Computed values

Pd-Sn compound PdSn2 (I4/mcm, #140); r²SCAN; mass density 9.04 g/cm^3; signed distance to the hull of all other phases (positive above) 71 meV atom⁻¹; atomisation energy per atom 3.81 eV atom⁻¹; N(EF) 0.41 per eV per atom
Pt4Au3In (P4/mmm), (112) surface; RPBE; adsorption energy of atomic oxygen at the GGA-RPBE level 1.46 eV; OH adsorption energy (RPBE) 0.83 eV; RPBE ΔΔE_ads (O − OH) 0.63 eV
Ca-Pt compound CaPt (P63/mmc, #194); r²SCAN; incompressibility 72 GPa
inverse spinel NiAl2O4 (Imma, #74); r2SCAN+U; formation energy from the elements -2.77 eV atom⁻¹; vs experiment: NiAl2O4 (cubic, Fd-3m): formation enthalpy = -1939 kJ/mol (298 K)
thallium silicide TlSi9 (R-3m, #166); r2SCAN+rVV10; mass density 3.58 g/cm^3; signed distance to the hull of all other phases (positive above) 51 meV atom⁻¹; atomisation energy per atom 4.52 eV atom⁻¹; N(EF) 0.06 per eV per atom
monoclinic TiO, compare: structure; LDA against the same structure relaxed again; relative energy ΔE_LDA with respect to the trial's reported lower-energy structure 70 meV atom⁻¹
tetradymite-type Sb2Te2Se (R-3m, #166); HSE06; theoretical smallest direct band-gap energy Eg,dir 0.36 eV; theoretical Eg^SOC 0.00 eV; vs experiment: band gap = 0.34 eV (296 K, optical transmission)
magnesium palladium antimonide Mg5Pd4Sb4 (P-43m, #215); r²SCAN; net magnetic moment μ 0.00 Bohr magnetons per atom